Q: What does r²SCAN give for monoclinic SrIn2RuO6 in P21/c, monoclinic?
A: The volume is 13 Å³/atom.

Task: estimate the r²SCAN result for strontium dicarbide-II.
Answer: volume 19 Å³/atom
In the lab, SrC2 (C2/c) shows a volume of 19.25 Å³/atom (diffraction).

Task: estimate the r2SCAN+rVV10 result for SeO2 in P21/m (no spin).
Answer: volume 15 Å³/atom
In experiments on SeO2 (P42/mbc), the volume is 14.65 Å³/atom (173 K, diffraction).

Task: estimate the r2SCAN+rVV10 result for monoclinic Sn2SbO6 in P21, monoclinic.
Answer: volume 12 Å³/atom

Task: estimate the r2SCAN+rVV10 result for monoclinic Ni3TiTe5 in P21/m, monoclinic.
Answer: volume 23 Å³/atom

Q: What does r2SCAN+rVV10 give for orthorhombic Fe2Au5As3 in Cmc21, orthorhombic?
A: The volume is 18 Å³/atom.

Task: estimate the r2SCAN+U result for CuCrTiO4 in P2/m.
Answer: volume 12 Å³/atom

Q: What does r²SCAN give for monoclinic Na3AgPd2Te4 in Cm, monoclinic?
A: The volume is 26 Å³/atom.